Computed values

[r2SCAN] rhombohedral ordered In0.5Ga0.5As0.5P0.5 (space group R3m): V/N = 24 Å³ per atom
[r2SCAN] Fe13Ga3 (space group Amm2): shear modulus = 63 GPa, Young modulus = 166 GPa
[r2SCAN] TbCuSi2 (space group Cmcm) (remark: 4f levels left out): calculated energy gap = 0.0 eV
[r2SCAN] rhombohedral Nb5TiC4 (space group R-3m): magnetic moment per atom = 0.0 μB/atom
[r2SCAN] cubic Cu3Gd3Sb4 (space group I-43d) (remark: the magnetic order is undecided): magnetic moment per atom = 0.7 μB/atom
[r²SCAN+rVV10] hexagonal Nb4TiS8 (space group P63/mmc): highest magnetic moment on any atom = 0.25 μ_B, volume magnetization μ_0M = 0.01 T, magnitude of the spin polarisation of the Fermi-level density of states = 72 %, magnetic energy difference ΔE = E_other − E_FM (lowest-energy other order) = 6 meV per magnetic atom
[evGW0] stillwellite-type SrBPO5: calculated energy gap = 9.3 eV
[r2SCAN] (100) tetragonal IrZr4 surface (space group I4/m): surface energy σ = 1.7 J/m2
[r2SCAN] rhombohedral ZrHfCN (space group R3m): mass per unit volume = 9.97 g/cm3, energy relative to competing phases = 8 meV per atom, E_coh per atom = 7.66 eV/atom, total density of states (TDOS) at E_F = 0.23 per eV per atom
[r2SCAN] cubic Au4LaBa3 (space group Im-3m): formation energy per atom = -0.7 eV/atom
[HSEsol] monoclinic MgK2SiSe4 (space group C2): magnetic moment per atom = 0.0 μB/atom
[r2SCAN] tetragonal Ag5La4Ba (space group P4/mmm): mass per unit volume = 7.09 g/cm3, energy relative to competing phases = 20 meV per atom, E_coh per atom = 3.46 eV/atom, total density of states (TDOS) at E_F = 0.80 per eV per atom
[HSE06] orthorhombic Ca2OI2 (space group Ibam): calculated smallest direct gap = 4.53 eV
[r²SCAN+rVV10] Al5O6(BO3) (space group Cmc21): V/N = 11 Å³ per atom; vs expt.: volume 10.91 Å³/atom (diffraction)
[HSE06] BiAsTeSe2 (space group R3m): energy relative to competing phases = 43 meV per atom
[r2SCAN] double perovskite OsCuBa2O6 (remark: the magnetic order is undecided): highest magnetic moment on any atom = 0.78 μ_B, volume magnetization μ_0M = 0.09 T, magnitude of the spin polarisation of the Fermi-level density of states = 100 %
[r2SCAN] monoclinic TiHf3N (space group C2/m): formation energy per atom = -0.8 eV/atom
[r²SCAN+rVV10] tetragonal GeS2 (space group I-42d): V/N = 23 Å³ per atom; vs expt.: volume 22.88 Å³/atom (diffraction)
[r2SCAN] orthorhombic SnSr2S4 (space group Ama2): bulk modulus K = 35 GPa
[the RPA on the volume (on r²SCAN's orbitals)] SrIr2Ge2 (space group I4/mmm): volume in the random-phase approximation = 18.74 Å³ per atom
[r2SCAN] monoclinic InMgCuTe3 (space group Cm): mass per unit volume = 5.14 g/cm3, energy relative to competing phases = 25 meV per atom, E_coh per atom = 3.04 eV/atom
[r2SCAN] rhombohedral FeMg2BiO6 (space group R3): shear modulus = 77 GPa, Young modulus = 198 GPa
[r2SCAN] triclinic Pb2Na13 (space group P-1): magnetic moment per atom = 0.0 μB/atom
[a learned potential, quasi-harmonic to first order, on a structure that the potential relaxed and DFT didn't] Li3Au2In3 (space group R3m): direction-averaged linear CTE at room temperature (MLIP) = 22.3 ppm/K, Grüneisen γ (300 K, ML potential) = 2.08, constant-volume temperature derivative of pressure at room temperature from a machine-learned force field = 4.57 MPa/K, lattice thermal expansion coefficient (1/a)(da/dT) at room temperature with an ML potential = 22.3 ppm/K, α_b (300 K, MLIP) = 22.3 ppm/K, thermal expansion coefficient along the c axis at room temperature from a machine-learned potential = 22.4 ppm/K
[r2SCAN] cubic Ni12Fe17 (space group I-43m): calculated energy gap = 0.0 eV
[r²SCAN, Reuss's bound at 300 K] zincblende BePo: B_R (300 K, r2SCAN) = 48.6 GPa
[r2SCAN] Pd3Te8 (space group R-3m): V/N = 26 Å³ per atom
[r2SCAN] tetragonal CaN2 (space group I4/mmm): mass per unit volume = 2.92 g/cm3, energy relative to competing phases = -71 meV per atom, E_coh per atom = 4.53 eV/atom, total density of states (TDOS) at E_F = 0.09 per eV per atom
[r2SCAN] orthorhombic RuTh2Si3 (space group Imm2): magnetic moment per atom = 0.0 μB/atom
[r²SCAN+U] rhombohedral Ti2MnMgO6 (space group R3): formation energy per atom = -3.0 eV/atom
[r2SCAN] tetragonal Sc2Ba3O7 (space group I4/mmm) (remark: the magnetic order is undecided): highest magnetic moment on any atom = 0.38 μ_B, volume magnetization μ_0M = 0.12 T, magnitude of the spin polarisation of the Fermi-level density of states = 100 %, magnetic energy difference ΔE = E_other − E_FM (lowest-energy other order) = 3 meV per magnetic atom
[HSE06] o-MnYbO3: calculated energy gap = 2.3 eV; vs expt.: MnYbO3 (P63cm): optical gap 1.35 eV (powder, absorption edge)